formula & space group & case & functional & atomic volume [A^3/atom] & observed \\
\hline
GaSeI & C2/m & - & rVV10 & 31.9 & - \\
tetragonal CuGa$_3$P$_2$S$_2$ & P-4m2, #115 & - & DFT-r2SCAN & 19.4 & - \\
tetragonal Ca$_3$Cd$_2$Al & P4/mmm, #123 & - & DFT-r2SCAN & 27.0 & - \\
hexagonal KTe & P6$_3$/mmc, #194 & - & DFT-r2SCAN & 42.1 & volume 42.70 Å³/atom (diffraction) \\
tetragonal Cu$_2$GaBTe$_4$ & I-4, #82 & - & PBEsol+D3(BJ) & 23.1 & - \\
Sc2SnO & R-3m & - & MS-PBEl & 17.1 & - \\
rhombohedral BaRh$_2$Cu & R-3m, #166 & - & DFT-HSE06 & 22.6 & - \\
monoclinic SnPbC$_3$Si$_3$ & Pm, #6 & - & DFT-r2SCAN & 16.1 & - \\
triclinic CdZnSi$_2$Sb$_3$P & P1, #1 & - & r2SCAN+SOC & 26.4 & - \\
orthorhombic Mn$_2$Co$_3$Al & Cmmm, #65 & +1.5% (100) biaxial strain & DFT-HSE06 & 13.7 & - \\
tetragonal SnZrSe$_4$ & I-4, #82 & - & rev-vdW-DF2 & 31.3 & - \\
tetragonal Cu$_2$CaGeTe$_4$ & I-42m, #121 & -2.4% (100) biaxial strain & PET-OMat-S+D3(BJ) (machine-learned potential) & 29.0 & - \\
hexagonal ZrPtGa & P6$_3$/mmc, #194 & - & BEEF-vdW & 17.5 & - \\
trigonal Cu$_3$Sc$_3$SeS$_5$ & P31m, #157 & - & DFT-r2SCAN & 21.4 & - \\
triclinic LuBr$_2$Cl & P1, #1 & - & rVV10 & 31.5 & - \\
orthorhombic Ru$_2$CuAl$_3$ & Cmmm, #65 & - & rev-vdW-DF2 & 13.4 & - \\